Computed values

At the r²SCAN level, CaTiTeO6 [P312] shows a mean atomic volume of 12.8 Å3/atom. At the r²SCAN level, C15b ZrCu5 shows a mean atomic volume of 13.2 Å3/atom. At the r²SCAN level, ordered Mg0.5Cd0.5Ag [Fm-3m, #225] shows a mean atomic volume of 18.3 Å3/atom. In experiments on it, the volume is 18.29 Å³/atom (diffraction). At the r²SCAN level, SrY2S4 [Pnma] shows a mean atomic volume of 24.6 Å3/atom.